Calculated properties

Q: What does r²SCAN give for CeFe2Mg3 (P6/mmm) (remark: doubtful)?
A: The volume is 20.8 Å3/atom.

Task: estimate the SevenNet-0 (machine-learned potential) result for YbRuO3 (Pnma).
Answer: volume 11.3 Å3/atom

Q: What does r²SCAN give for W5MoN6 (P3m1)?
A: The volume is 11.7 Å3/atom.

Task: estimate the PET-OMat-S (machine-learned potential) result for Ni<sub>2</sub>Cu<sub>2</sub>Al<sub>3</sub> (#107) (remark: without LO-TO splitting).
Answer: highest optical phonon frequency at Γ 337 cm⁻¹

Task: estimate the HSE06 result for Cs<sub>2</sub>AgBiCl<sub>6</sub> double perovskite (#225) ((001) in-plane biaxial strain of -1.5%).
Answer: volume 31.8 Å3/atom
In the lab, unstrained Cs2AgBiCl6 (Fm-3m) shows a volume of 31.43 Å³/atom (293 K, diffraction).

Q: What does PBEsol give for cubic BaFeO<sub>3</sub> (uniaxially strained by -1.2% along [001])?
A: The DOS within ~0.2 eV of E<sub>F</sub> is 0.222 states/eV per atom, the spin polarization near E<sub>F</sub> is -18.77 %, the max. atomic spin moment m<sub>s</sub> is 2.695 μB, the elastic strain energy is 1.126 meV per atom and the uniaxial normal stress (compression negative) is -2.550 GPa.

Task: estimate the HSE06 result for AuCu<sub>2</sub>Li (#119) (at the lattice parameters of AuCu<sub>2</sub>Mg).
Answer: DOS within ~0.2 eV of E<sub>F</sub> 0.247 states/eV per atom and mean Fermi speed 11.24 10⁵ m/s

Task: estimate the LDA result for CdPb<sub>4</sub>Se<sub>5</sub> (#139).
Answer: volume 26.5 Å3/atom